1. O5TiW (Pmc21, no. 26), (001) biaxial strain, ε = +2%: DFT (PBE) (remark: doubtful) hole effective mass mh* harmonically averaged over directions 4.172 m₀
2. C2HfTa (P63mc, no. 186): PET-MAD-S 1.6 (machine-learned potential) (remark: doubtful: it relaxed to a cell whose proportions differ from the given one's by over 8%) bulk modulus 189 GPa
3. CSi3 (R3m, no. 160): PET-MAD-S 1.6 (machine-learned potential) V/N 14.6 A^3/atom
4. bismuth sulfide (Bi2S3) (R-3m, no. 166), (0001) biaxial strain, ε = +0.75%: r2SCAN+D4 V/N 26.5 A^3/atom; vs experimental value: unstrained Bi2S3 (Pnma): volume = 25.11 Å³/atom (diffraction)
5. D019 AlZr3: r2SCAN meta-GGA V/N 21.1 A^3/atom; vs experimental value: AlZr3 (Pm-3m): volume = 21.18 Å³/atom (diffraction)
6. La4MgOS6 (P63mc, no. 186), uniaxial ε_[0001] = +3%, ε⊥ = 0: DFT (PBE) calculated minimum vertical band gap 2.772 eV
7. GeIn2O7Si (Cm, no. 8), uniaxial strain ε = +2% along [010]: DFT (PBEsol) maximum first-shell Si–neighbour separation r_max 1.660 Å, average transverse strain -0.711 %
8. ordered In0.5Ga0.5P0.5As0.5 (R3m, no. 160), (0001) biaxial strain, ε = -1.2%: PET-MAD-S 1.6 (machine-learned potential) (remark: without LO-TO splitting) maximum zone-center phonon frequency (no LO-TO splitting) 323 cm⁻¹
9. Al5Ti (P-3m1, no. 164): r2SCAN meta-GGA bulk modulus 97 GPa
10. hexagonal Mg2Ni, (10-10) biaxial strain, ε = +0.75%: SCAN D(E) averaged from about 0.4 eV below to about 0.4 eV above EF 0.477 states/eV per atom
11. ordered NbMoGe1.5Si2.5 (Amm2, no. 38): MACE-MPA-0 (machine-learned potential) ΔHf -0.36 eV per atom
12. ordered Hg0.5Zn0.5SnS2 (P4/nmm, no. 129): rVV10 theoretical density 5.196 g cm⁻³, mean nearest-neighbour distance 2.605 Å, cell parameter a 4.981 Å, c 16.27 Å, mean bond length between the S site and its 4 nearest neighbours 2.667 Å
13. NiPt2RuSi2 (R-3m, no. 166), at a pressure of 20 GPa: DFT-LDA D(E) averaged from about 0.2 eV below to about 0.2 eV above EF 0.787 states/eV per atom
14. Ge4N4OS (Cm, no. 8), uniaxial strain ε = +2% along [010]: r2SCAN meta-GGA electron effective mass m* 0.29 m₀
15. ordered Ca0.5Sr0.5TiO3 (Pmm2, no. 25), (001) biaxial strain, ε = -1%: DFT (PBE) electron effective mass m* 0.69 m₀
16. silver cobalt oxide (AgCoO2) (R-3m, no. 166), shear strain of +3% between the [0001] and [11-20] directions: DFT (PBEsol) mean nearest-neighbour distance 1.949 Å, shortest Ag nearest-neighbour distance 2.116 Å, maximum first-shell Ag–neighbour separation r_max 2.116 Å
17. ordered AlP0.5As0.5 (P3m1, no. 156), uniaxial strain ε = +1% along [11-20]: DFT-LDA lowest ω_opt(Γ) (< 0 if imaginary) 48.90 cm⁻¹, mean clamped-ion dielectric constant 8.877, directionally averaged long-wavelength refractive index 2.979
18. epsilon-cobalt monosilicide, uniaxial strain ε = +2% along [001]: DFT (PBE) lowest ω_opt(Γ) (< 0 if imaginary) 179.7 cm⁻¹
19. SiGe (Pmna): r2SCAN meta-GGA calculated minimum vertical band gap 0.786 eV
20. tin dioxide (SnO2) (P63mc, no. 186), (0001) biaxial strain, ε = +1.5%: GW (G0W0@PBE) calculated energy band gap 2.32 eV; vs experimental value: unstrained SnO2 (rutile, P42/mnm): band gap = 3.8 eV (powder, UV-vis-NIR diffuse reflectance)
21. Ce2O8PTa (Cm, no. 8): DFT (PBE) V/N 12.5 A^3/atom
22. Fe2IrO10Sr5 (I4/mmm, no. 139): PBE+U ΔHf -2.34 eV per atom
23. F3LiNa2 (P-3m1, no. 164): PBEsol+D3(BJ) (remark: without LO-TO splitting) maximum zone-center phonon frequency (no LO-TO splitting) 525 cm⁻¹
24. La3Al3N2O6 (Cm), -1.5% uniaxial strain along [010]: MACE-MPA-0 (machine-learned potential) strain energy Es 1.680 meV atom⁻¹, uniaxial tensile stress (negative in compression) -2.342 GPa